## Sc2Ge3Br6Cl6 (P-31m, #162)
r²SCAN+rVV10 results
elastic shear modulus: 9 GPa
Young's modulus of elasticity: 23 GPa

## Sc5Zr2WN8 (C2/m, #12)
DFT-r2SCAN results
elastic shear modulus: 178 GPa
Young's modulus of elasticity: 430 GPa

## Zn2InGaAl2Sn2N8 (Pc, #7)
r²SCAN+rVV10 results
elastic shear modulus: 84 GPa
Young's modulus of elasticity: 216 GPa

## Y2AlN3 (C2/c, #15)
DFT-r2SCAN results
elastic shear modulus: 81 GPa
Young's modulus of elasticity: 207 GPa

## Ag4TeO5 (C2/c, #15)
DFT-r2SCAN results
elastic shear modulus: 13 GPa
Young's modulus of elasticity: 36 GPa

## Cs2Hf2O5 (C2/m, #12)
DFT-r2SCAN results
elastic shear modulus: 26 GPa
Young's modulus of elasticity: 69 GPa

## Th4Ge3Bi (I4/mmm, #139)
r²SCAN+rVV10 results
elastic shear modulus: 50 GPa
Young's modulus of elasticity: 126 GPa

## W2NiPt3 (Pmmm, #47)
DFT-r2SCAN results
elastic shear modulus: 139 GPa
Young's modulus of elasticity: 361 GPa

## Ca7MnHf6N14 (R-3, #148)
DFT-r2SCAN results
elastic shear modulus: 137 GPa
Young's modulus of elasticity: 328 GPa

## Cs2Sc6GeTe8 (P-31m, #162)
r²SCAN+rVV10 results
elastic shear modulus: 20 GPa
Young's modulus of elasticity: 51 GPa

## Y2NiB10 (Pbam, #55)
DFT-r2SCAN results
elastic shear modulus: 127 GPa
Young's modulus of elasticity: 312 GPa

## Rb8Hg4InVSi2Te16 (P-42m, #111)
r²SCAN+rVV10 results
elastic shear modulus: 12 GPa
Young's modulus of elasticity: 29 GPa

## K2S2O7 (C2/c, #15)
DFT-r2SCAN results
elastic shear modulus: 13 GPa
Young's modulus of elasticity: 33 GPa

## MgZnAs2 (Pca21)
r²SCAN+rVV10 results
elastic shear modulus: 32 GPa
Young's modulus of elasticity: 82 GPa

## double perovskite Sr2InTaO6
DFT-r2SCAN results
elastic shear modulus: 80 GPa
Young's modulus of elasticity: 206 GPa

## CsLi4AlAs2S (Ibam, #72)
r²SCAN+rVV10 results
elastic shear modulus: 26 GPa
Young's modulus of elasticity: 60 GPa

## Ti3Os5Ge2 (I4/m, #87)
DFT-r2SCAN results
elastic shear modulus: 141 GPa
Young's modulus of elasticity: 361 GPa

## Ca6Zr7Ti(BO3)14 (R-3, #148)
DFT-r2SCAN results
elastic shear modulus: 59 GPa
Young's modulus of elasticity: 153 GPa

## 2H-NbS2
DFT-r2SCAN results
elastic shear modulus: 25 GPa
Young's modulus of elasticity: 61 GPa

## Er8Os5Cu3 (Pm-3m, #221)
DFT-r2SCAN results
elastic shear modulus: 58 GPa
Young's modulus of elasticity: 151 GPa

## GeWO5 (P4/n, #85)
DFT-r2SCAN results
elastic shear modulus: 51 GPa
Young's modulus of elasticity: 118 GPa

## La2AgPd5S8 (Pmmm)
DFT-PBEsol results
elastic shear modulus: 32 GPa
Young's modulus of elasticity: 87 GPa

## RuB (P63/mmc, #194)
DFT-r2SCAN results
elastic shear modulus: 128 GPa
Young's modulus of elasticity: 339 GPa

## OsSbSe (P21/c)
r²SCAN+rVV10 results
elastic shear modulus: 100 GPa
Young's modulus of elasticity: 246 GPa

## CdAl2SnN4 (Pc)
r²SCAN+rVV10 results
elastic shear modulus: 86 GPa
Young's modulus of elasticity: 222 GPa

## BaLaPdPt (Pmmn)
r²SCAN+rVV10 results
elastic shear modulus: 18 GPa
Young's modulus of elasticity: 47 GPa

## linnaeite (Co3S4)
DFT-r2SCAN results
elastic shear modulus: 65 GPa
Young's modulus of elasticity: 162 GPa

## CaAu3Cd2 (P63/mmc, #194)
DFT-r2SCAN results
elastic shear modulus: 20 GPa
Young's modulus of elasticity: 54 GPa

## SrLa22ThOTe47 (P1, #1)
DFT-r2SCAN results
elastic shear modulus: 26 GPa
Young's modulus of elasticity: 67 GPa

## MgSnO2(OH)2 (Pm, #6)
r²SCAN+rVV10 results
elastic shear modulus: 41 GPa
Young's modulus of elasticity: 108 GPa

## WSi2 (C2/m, #12)
DFT-r2SCAN results
elastic shear modulus: 162 GPa
Young's modulus of elasticity: 387 GPa
expt.: WSi2 (I4/mmm): shear modulus 204 GPa, Young's modulus 468 GPa

## NbSi2 (C222)
DFT-r2SCAN results
elastic shear modulus: 138 GPa
Young's modulus of elasticity: 330 GPa
expt.: NbSi2 (P6222): shear modulus 153.2 GPa (single crystal, resonant ultrasound spectroscopy), Young's modulus 362 GPa